## half-Heusler SnNiZr (space group F4̄3m)
GW (G0W0 from LDA) results
calculated smallest direct gap: 1.373 eV
expt.: smallest direct gap 1.0 eV (half-Heusler, single crystal, optical reflectivity with Kramers-Kronig analysis)

## WTiC (space group I-4m2)
r2SCAN meta-GGA results
bulk modulus: 226 GPa

## AlInSb₂ (space group P3m1)
DFT (PBEsol) results
lowest optical phonon at the zone centre (negative if imaginary): 34.78 cm⁻¹
mean lattice thermal conductivity at 300 K: 11.61 W/(m K)
lattice thermal conductivity across the c axis at 300 K: 12.92 W/(m K)
lattice thermal conductivity along the c axis at 300 K: 9.008 W/(m K)
mean lattice thermal conductivity at 300 K with a single isotope of each element: 11.70 W/(m K)

## NiSi₂ (space group Fm3̄m), at 15 GPa
r2SCAN meta-GGA results
volume: 12.1 Å³ per atom
expt.: NiSi2 (Fm-3m) at ambient pressure: volume 13.17 Å³/atom (diffraction)